With OFR2, we obtain for diamond-cubic Ge (Fd-3m) an average volume per atom of 22.5 Å^3/atom. Experimentally, it has a volume of 22.64 Å³/atom (298 K, diffraction).